Computed values

compound	symmetry	measured	functional	remark	formation energy [eV/atom]
CaLa2Cu	P4/mmm	-	LDA	doubtful: it includes the strain energy of another functional's geometry	0.01
LiNbO3-type MgTiO3	R3c	MgTiO3 (R-3): formation enthalpy = -1572 kJ/mol (powder, 298 K, quoted from thermochemical tables)	optPBE-vdW	-	-3.21
Ga4PAsSb2	R3m	-	SevenNet-l3i5 (machine-learned potential)	-	-0.21
trigonal BaCaCu₂P₂	P-3m1	-	r2SCAN-L	-	-0.90
trigonal ZrPtSSe₃	P3m1	-	r2SCAN	doubtful: it includes the strain energy of another functional's geometry	-1.08
monoclinic Mg₃ZnCl₈	C2	-	PBEsol	-	-1.66
ZrTiCo2Si2	Imma	-	PBEsol	-	-0.85
rhombohedral Li₄SrP₂	R-3m	-	LDA	-	-0.89
BaSrPCl	R3m	-	PET-MAD-S 1.6 (machine-learned potential)	-	-1.98
orthorhombic Ca₆Pd₂SbAu₃	Immm	-	OFR2	-	-0.75
orthorhombic In₂BiSbS₆	Pmn2₁	-	SOGGA	-	-0.47
hexagonal BaPtTe	P6₃/mmc	-	r2SCAN	-	-1.30
LaSbO4	I41/a	-	r2SCAN+D3(BJ)	-	-2.57
MoIrNiZn	I-4m2	-	SevenNet-l3i5 (machine-learned potential)	-	-0.15
KAgH3	I4/mmm	-	PBEsol	-	-0.05
rhombohedral TaW₄	R-3m	-	r2SCAN	-	-0.08
orthorhombic Sr₂PtAl	Amm2	-	PET-MAD-S 1.6 (machine-learned potential)	-	-0.68
monoclinic SrCdIn	C2/m	-	vdW-DF-cx	-	-0.49
monoclinic Cd₂HgZnS₄	Cm	-	PBEsol	-	-0.56
tetragonal Mg₃Zr₄Al	P4/mmm	-	rSCAN	-	-0.04
tetragonal RbKLi₂Se₂	P4mm	-	PET-MAD-S 1.6 (machine-learned potential)	-	-1.41
hexagonal SrAgBi	P6₃mc	-	r2SCAN	-	-0.72
Zn3AsCl2I	Pm	-	PBEsol	-	-0.70
tetragonal BaSr₃Hf₄O₁₂	P4/mmm	-	MACE-MPA-0 (machine-learned potential)	-	-3.52
MgZn2Sb2	P-3m1	-	PBEsol	-	-0.11
monoclinic BeMg₃Te₃S	Cm	-	WC	doubtful: it includes the strain energy of another functional's geometry	-0.83
K2CaCl4	C2/m	-	r2SCAN+D3(BJ)	-	-2.52
rhombohedral CaPdGaGe	R3m	-	HSE06	doubtful: it includes the strain energy of another functional's geometry	-0.65
cubic TiCu₂Ga	F-43m	-	SOGGA11	-	-0.18
orthorhombic WMoRuCu	Pmm2	-	r2SCAN	-	0.18
Y3Sc2Ga2N7	R-3m	-	optB88-vdW	doubtful: it includes the strain energy of another functional's geometry	-1.44
hexagonal VCoSi	P6₃mc	-	HSE06	-	-0.37